DFT results

When substitutional Sb on the Si site (site 2 of 2) in Pd<sub>2</sub>Si (#157) (sublattice concentration 1/9) is calculated with vdW-DF-C09, the electronic DOS in a window of about ±0.4 eV centered on the Fermi energy is 0.193 states/eV per atom. We ran r²SCAN on Zn substituting for Cu (site 2 of 3) in Co2NiCu3Al6 (Cm) (1 in 9) (remark: doubtful) and found that its cell spin magnetic moment is 3.603 μB. When the (110) surface of ZnIr<sub>2</sub>V (#123) (9.9 Å thick) is calculated with r2SCAN+SOC, the electron work function is 5.0 eV. When Sn<sub>2</sub>Nd<sub>2</sub>O<sub>7</sub> (#227) is calculated with PBEsol+SOC (remark: doubtful), the largest local spin magnetic moment μ<sub>spin</sub> is 2.784 μB and the maximum absolute site-resolved orbital moment m<sub>orb</sub> is 1.852 μB. Measurements on it find an ordered moment of 1.708 μB (pyrochlore, powder, for Nd, 0.06 K, quoted from earlier experiment).